First-principles data

We ran r2SCAN+rVV10 on the neutral Cu interstitial (Cu_i) in ordered Pb2SnSe1.5Te1.5 [P1, triclinic] (supercell of 24 atoms) and found that its calculated maximum bandgap in the neighbourhood of the Fermi energy is 0.273 eV and its calculated HOMO-LUMO energy gap ΔE_HL is 0.000 eV.
We ran r2SCAN+rVV10 on neutral I on the Cl site (I_Cl) in Rb2ThCl2I4 [C2/m, monoclinic] (supercell of 36 atoms) and found that its calculated maximum bandgap in the neighbourhood of the Fermi energy is 3.668 eV and its calculated HOMO-LUMO energy gap ΔE_HL is 3.668 eV.
When Sb substituting for Te (site 1 of 2) in Ag2Ga2STe3 [C2] (1 in 12) is calculated with DFT (PBEsol) (remark: doubtful: the moment doesn't fit the electron count, so bands are partly filled on this k-mesh), the calculated maximum bandgap in the neighbourhood of the Fermi energy is 0.284 eV and the calculated HOMO-LUMO energy gap ΔE_HL is 0.000 eV.
We ran HSE06 hybrid DFT on In4Al3P6As [R3m, rhombohedral] and found that its calculated maximum bandgap in the neighbourhood of the Fermi energy is 1.872 eV and its calculated HOMO-LUMO energy gap ΔE_HL is 1.872 eV.
We ran HSE06 hybrid DFT on a neutral S vacancy (site 2 of 5) in a sheet of WMo2S5Te (27-atom cell) and found that its calculated maximum bandgap in the neighbourhood of the Fermi energy is 1.430 eV and its calculated HOMO-LUMO energy gap ΔE_HL is 1.430 eV.
When substitutional Cs on the Rb site (Cs_Rb) in Rb2PdI6 (rubidium hexaiodopalladate) [Fm-3m, cubic] (1/8 substitution) is calculated with HSE06 hybrid DFT, the calculated maximum bandgap in the neighbourhood of the Fermi energy is 0.728 eV and the calculated HOMO-LUMO energy gap ΔE_HL is 0.728 eV.
When undoped GaSe (P63/mmc) is measured, the band gap is 2.0 eV. We ran DFT-LDA on Ni substituting for Ga in beta-GaSe [P63/mmc] (1 in 16) (remark: doubtful: the moment doesn't fit the electron count, so bands are partly filled on this k-mesh) and found that its calculated maximum bandgap in the neighbourhood of the Fermi energy is 0.293 eV and its calculated HOMO-LUMO energy gap ΔE_HL is 0.000 eV.
When Ga4Se3Te3 [Cm] is calculated with HSE06 hybrid DFT, the calculated maximum bandgap in the neighbourhood of the Fermi energy is 1.626 eV and the calculated HOMO-LUMO energy gap ΔE_HL is 1.626 eV.
Experimentally, Bi2O3 (α, monoclinic, P21/c) has a band gap of 2.8 eV. When Bi2O3 (bismuth oxide) [Pbcn, orthorhombic] is calculated with WC, the calculated maximum bandgap in the neighbourhood of the Fermi energy is 1.882 eV and the calculated HOMO-LUMO energy gap ΔE_HL is 1.882 eV.
We ran MS0 on substitutional Cd on the In site (Cd_In) in ordered In0.2Al0.8P0.4As0.6 [I-4m2, tetragonal] (1/5 substitution) and found that its calculated maximum bandgap in the neighbourhood of the Fermi energy is 1.472 eV and its calculated HOMO-LUMO energy gap ΔE_HL is 0.000 eV.
We ran HSE06 hybrid DFT on ZnMn2SnO6 [R3, rhombohedral] (remark: doubtful) and found that its calculated maximum bandgap in the neighbourhood of the Fermi energy is 1.131 eV.
We ran r2SCAN meta-GGA on substitutional Al on the Zn site (Al_Zn) in ordered Mg0.5Zn0.5Se [Pmn2_1, orthorhombic] (doped with 25% aluminum) and found that its calculated maximum bandgap in the neighbourhood of the Fermi energy is 2.285 eV and its calculated HOMO-LUMO energy gap ΔE_HL is 0.000 eV.
We ran r2SCAN50 on Gd3SbO7 [Cmcm, orthorhombic] and found that its calculated maximum bandgap in the neighbourhood of the Fermi energy is 8.261 eV, its calculated HOMO-LUMO energy gap ΔE_HL is 8.261 eV and its maximum atom-resolved spin moment is 6.978 μB.
We ran HSE06 hybrid DFT on FeIn2Se4 (iron indium selenide) [I-4, tetragonal] and found that its calculated maximum bandgap in the neighbourhood of the Fermi energy is 1.861 eV, its calculated HOMO-LUMO energy gap ΔE_HL is 1.861 eV and its maximum atom-resolved spin moment is 3.564 μB.
We ran r2SCANh on substitutional Zr on the Sc site (Zr_Sc) in Sc3VO6 [R-3, rhombohedral] (doped with 8.33% zirconium) (remark: doubtful) and found that its calculated maximum bandgap in the neighbourhood of the Fermi energy is 0.837 eV.
We ran DFT (PBEsol) on neutral interstitial S (S_i) in RbHS (rubidium hydrosulfide) [R3m, rhombohedral] (supercell of 36 atoms) and found that its calculated maximum bandgap in the neighbourhood of the Fermi energy is 2.688 eV and its calculated HOMO-LUMO energy gap ΔE_HL is 2.688 eV.